Computed values

At the DFT (PBEsol) level, monoclinic LuY3O3S3 (Pm) shows an enthalpy of mixing ΔH_mix from the Pm end members Y4O3S3 and Lu4O3S3 of 6.765 meV/atom.
According to DFT (PBEsol), a freestanding sheet of GeSb2Te4 (remark: doubtful) has a conduction band minimum below the vacuum level of 4.19 eV.
At the rVV10 level, monoclinic TiZrP2Cl2 (Pm) (remark: without LO-TO splitting) shows a maximum zone-center phonon frequency (no LO-TO splitting) of 366 1/cm.
According to DFT (PBEsol), orthorhombic Au2LiKS2 (010) (Amm2) (5.9 Å thick layer) (remark: doubtful: it includes the strain energy of another functional's geometry) has a specific surface energy of 0.12 J m-2.
According to optB88-vdW, W substituting for Mo in Na2MoO4 (Fd-3m) (1 in 4) has a calculated largest spacing between adjacent energy levels near the Fermi level of 4.373 eV and a calculated energy separation between the highest filled and lowest empty states of 4.373 eV. When undoped Na2MoO4 (Fd-3m) is measured, the optical gap is 4.57 eV (absorption edge from [F(R)hv]^2 plot, UV-Vis diffuse reflectance).
According to MACE-MPA-0 (machine-learned potential), monoclinic Ta2ScLaO8 (C2) has a heat of formation of -3.32 eV atom⁻¹.
At the r²SCAN0 level, Li-site Pb in rhombohedral MnLiF3 (R-3) (substitution level 1/8) shows a calculated largest spacing between adjacent energy levels near the Fermi level of 3.523 eV, a calculated energy separation between the highest filled and lowest empty states of 2.940 eV, a net magnetic moment of the simulation cell (spin only) of 1 μ_B and a largest single-site spin moment (m_max) of 4.657 μ_B.
According to DFT (PBE), hexagonal close-packed Ni has a density of states within about 0.2 eV of the Fermi energy of 2.075 states/eV per atom, an average Fermi velocity of 2.069 10⁵ m/s, a spin polarization near the Fermi level of -83.81 % and a largest single-site spin moment (m_max) of 0.653 μ_B. When Ni (Fm-3m) is measured, the ordered moment is 0.6 μB (for Ni, reduced to saturation at 0 K).
At the DFT (PBEsol) level, a neutral Ga antisite on the Al site (site 1 of 2) in trigonal Al2GaIn3N6 (P3m1) (36-atom supercell, referenced to the pure elements) shows a defect formation enthalpy ΔHf of 1.62 eV.
At the DFT (PBE) level, the (100) surface of HfPtGe2 (Pmn21) (5.8 Å film) (remark: doubtful) shows a density of states within about 0.2 eV of the Fermi energy of 0.291 states/eV per atom.
At the DFT (PBEsol) level, the (11-20) surface of MgZn3S4 (P3m1) (3.8 Å film) shows a conduction band minimum below the vacuum level of 3.21 eV.
According to DFT (PBE), orthorhombic SnGeSi6O16 (Immm) (remark: doubtful: it includes the strain energy of another functional's geometry) has a heat of formation of -2.18 eV atom⁻¹.
According to DFT-LDA, orthorhombic CoMnAs (100) (Pmm2) (8.8 Å thick layer) (remark: doubtful: it includes the strain energy of another functional's geometry) has a specific surface energy of 1.98 J m-2.
According to DFT-LDA, the neutral O vacancy in trigonal H2CdO2 (P-3m1) ((0001) biaxial strain ε = +1% (indexed on the ordered crystal's axes), 45 atoms per cell, elemental reference states) (remark: doubtful: it includes the strain energy of another functional's geometry) has a defect formation enthalpy ΔHf of 3.81 eV.
At the rVV10 level, tetragonal Ge (I41/amd) shows an atomic volume of 24.4 Å³ per atom. Experimentally, Ge (Fd-3m) has a volume of 22.63 Å³/atom (298 K, diffraction).
At the DFT (PBEsol) level, monoclinic GaInSc3N5 (Cm) shows a unit-cell parameter a of 10.48 Å, a unit-cell parameter b of 3.160 Å and a cell parameter along the c axis of 7.689 Å.
At the HSE06@PBE level, MoSTe (Cm) shows a calculated minimum direct band gap of 1.470 eV.
At the DFT-LDA level, a freestanding sheet of rhombohedral GaTe (R3m) (number of layers: 1) shows an ionization potential (IP) of 5.57 eV. Measurements on GaTe (C2/m) find an ionisation energy of 4.95 eV.
According to AM05, a (001)-oriented slab of Zr2N2O (film thickness ~8 Å, plane indexed on the ordered lattice, S replacing the outermost O atoms) has a density of states within about 0.2 eV of the Fermi energy of 0.088 states/eV per atom.
According to MACE-MPA-0 (machine-learned potential), rhombohedral Nb2Ta2Li2AgKO12 (R3) has a bulk modulus B0 of 72 GPa.
According to DFT (PBE), Ru (11-20) (9.5 Å thick layer) has a density of states within about 0.2 eV of the Fermi energy of 1.443 states/eV per atom.
At the DFT-LDA level, hexagonal MoSnSe4 (P-6m2) shows a density of states within about 0.4 eV of the Fermi energy of 0.324 states/eV per atom.
According to DFT (PBE), tetragonal AlWAs (110) (I4mm) (7.0 Å thick layer) has a vacuum work function of 4.09 eV.
At the MACE-MPA-0 (machine-learned potential) level, the (010) surface of Ta2O5 (Pmmn) (6.5 Å film) shows a specific surface energy of 0.70 J m-2.
At the PBE+D3(BJ) level, orthorhombic MoSSe (Imm2) shows a unit-cell parameter a of 3.213 Å, a unit-cell parameter b of 24.91 Å, a cell parameter along the c axis of 5.553 Å, a density ρ of 6.188 g/cm³, a mean nearest-neighbour (NN) spacing of 2.439 Å and an average spacing between neighboring layers of 6.227 Å.
According to PET-OMat-S (machine-learned potential), Th4Al7Zn (Cmm2) (close pair) has a defect pairing energy (negative when pairing is favourable) of 0.022 eV.
At the rev-vdW-DF2 level, a freestanding sheet of monoclinic ordered WS0.5Se1.5 (C2/m) (number of layers: 1) (remark: doubtful) shows an electron effective mass of 0.44 m0.
According to MACE-MPA-0 (machine-learned potential), orthorhombic Fe4CaSrAs4 (Cmmm) has a heat of formation of -0.52 eV atom⁻¹.
At the DFT (PBE) level, L10 FeNi (110) (P4/mmm) (8.7 Å thick layer) shows a density of states within about 0.2 eV of the Fermi energy of 0.856 states/eV per atom and a largest single-site spin moment (m_max) of 2.974 μ_B.
According to DFT (PBE), orthorhombic WTaN2 (100) (Imm2) (5.8 Å thick layer) has a specific surface energy of 2.29 J m-2.
According to rev-vdW-DF2, a Si substitutional (site 1 of 2) in hexagonal graphite (C) (substitution level 1/36) (remark: doubtful: it includes the strain energy of another functional's geometry) has a substitution energy E_sub of 4.05 eV.
At the GFN1-xTB (tight binding) level, monoclinic Al3Ga3As5P (Cm) shows a polycrystalline longitudinal sound velocity of 4.928 km/s, a transverse acoustic velocity vT in polycrystalline form of 2.670 km/s and a θD from elastic constants of 313.9 K.